Simulation summary

LaCuOTe (lanthanum copper oxytelluride) [P4/nmm] was studied in DFT (PBE), where its mean atomic volume equals 20.7 Å³ per atom. Within SevenNet-l3i5 (machine-learned potential), Mo1 N2 Nb1 [P-6] is found to have a mean atomic volume of 11.4 Å³ per atom. Mo1 Re1 S3 Se1 [Pm] (+1% (001) biaxial strain) was studied in PBE+D3(BJ), where its mean atomic volume equals 17.9 Å³ per atom. Within WC, Cu (copper) [Fm-3m] is found to have a mean atomic volume of 11.5 Å³ per atom. Experiment gives it a volume of 11.49 Å³/atom (180 K, diffraction). Ga2 N4 Sc1 Y1 [R3m] was studied in PET-MAD-S 1.6 (machine-learned potential), where its mean atomic volume equals 11.1 Å³ per atom. Within PET-OMat-S (machine-learned potential), Mg2 Mn1 Se3 [C2/m] (+2% (100) biaxial strain) is found to have a mean atomic volume of 21.3 Å³ per atom. Ce2 O6 Zr1 [P-3m1] was studied in DFT (PBE), where its mean atomic volume equals 12.8 Å³ per atom. Fe7 In16 Zr6 [I4/mmm] was studied in DFT (PBE), where its mean atomic volume equals 19.9 Å³ per atom. CdZnSeTe [Pmm2] was studied in PBE+D3(BJ), where its mean atomic volume equals 28.6 Å³ per atom. Al2 Au1 [I4/mcm] (+2.25% (110) biaxial strain) was studied in EAM (force field), where its mean atomic volume equals 18.8 Å³ per atom. When unstrained Al2 Au1 (Fm-3m) is measured, the volume is 18.00 Å³/atom (diffraction). In (indium) [Im-3m] was studied in PET-MAD-S 1.6 (machine-learned potential), where its mean atomic volume equals 26.4 Å³ per atom. Experiment gives In (I4/mmm) a volume of 26.02 Å³/atom (diffraction). Ba [Im-3m] was studied in r2SCAN meta-GGA, where its mean atomic volume equals 65.6 Å³ per atom. When it is measured, the volume is 63.44 Å³/atom (300 K, diffraction). Within DFT (PBE), B2 MgLi is found to have a mean atomic volume of 20.2 Å³ per atom. Within vdW-DF, As1 O6 V1 Zn1 [Cm] is found to have a mean atomic volume of 13.2 Å³ per atom. ordered Ta$_{0.5}$Nb$_{0.5}$N [P-6m2] ([0001] axis strained uniaxially by +2%) was studied in r2SCAN meta-GGA, where its mean atomic volume equals 11.1 Å³ per atom. Within optB88-vdW, Ga2TeSe [R3m] is found to have a mean atomic volume of 29.1 Å³ per atom.